{"formula": "Mn3Ga", "sg": "P63/mmc", "xc": "LDA", "total magnetic moment per atom [Bohr magnetons per atom]": 0.59, "measured": "Mn3Ga (D022, I4/mmm): saturation moment per atom 0.26 μB"}
{"formula": "GaAl₅SbAs₅", "sg": "Pmm2", "xc": "PET-OMAD-S (machine-learned potential)", "wavenumber of the lowest-lying optical phonon at the Brillouin zone centre (negative if imaginary) [cm⁻¹]": 49.51}
{"formula": "Ni2AgCu5", "sg": "C2/m", "case": "-2% biaxial strain in the (010) plane", "xc": "PET-OMat-S (machine-learned potential)", "volume [A^3/atom]": 12.0}
{"formula": "NbW₃S₃Se₅", "sg": "P3m1", "case": "+2% (0001) biaxial strain, out-of-plane dimension fixed", "xc": "r2SCAN-L", "density of states within about 0.4 eV of the Fermi energy [states/eV per atom]": 0.248}
{"formula": "Li₁₄Mn₂O₉", "sg": "P3̄", "case": "under biaxial strain of +3% in the (0001) plane", "xc": "r2SCAN+rVV10", "largest on-site spin moment [μB]": 3.990, "strain energy [meV/atom]": 7.338, "⟨σ_∥⟩ (tension positive) [GPa]": 4.099}
{"formula": "CaSiF6", "sg": "R-3", "xc": "r2SCAN", "remark": "doubtful: it relaxed to a cell whose proportions differ from the given one's by over 8%", "formation enthalpy [eV/atom]": -3.77, "measured": "CaSiF6 (tetragonal): formation enthalpy -2824 kJ/mol (298.15 K)"}
{"formula": "La₃Rh₂CdGa₂", "sg": "Amm2", "xc": "LDA", "remark": "without LO-TO splitting", "highest Γ-point phonon frequency [cm⁻¹]": 187}
{"formula": "Rh", "sg": "Im-3m", "xc": "PBEsol", "volume [A^3/atom]": 13.9, "measured": "Rh (Fm-3m): volume 13.75 Å³/atom (diffraction)"}
{"formula": "NaSnF₂Cl", "sg": "P2₁/m", "xc": "PBEsol", "electron band mass [m0]": 0.78}
{"formula": "zirconium(IV) molybdate", "sg": "P3̄m1", "case": "-1% axial strain in the [112̄0] direction", "xc": "r2SCAN+rVV10", "remark": "doubtful", "harmonic mean of the directional hole effective masses [m0]": 2.881}
{"formula": "TiAl₃Cu₁₂", "sg": "Fmm2", "case": "+0.5% axial strain in the [100] direction", "xc": "PBEsol", "volume [A^3/atom]": 12.1}
{"formula": "neptunium", "sg": "P4/nmm", "case": "under biaxial strain of +3.6% in the (001) plane", "xc": "SOGGA11", "density of states within about 0.2 eV of the Fermi energy [states/eV per atom]": 2.544, "Fermi-surface average of v_F [10⁵ m/s]": 1.781, "strain energy [meV/atom]": 58.83, "⟨σ_∥⟩ (tension positive) [GPa]": 12.78}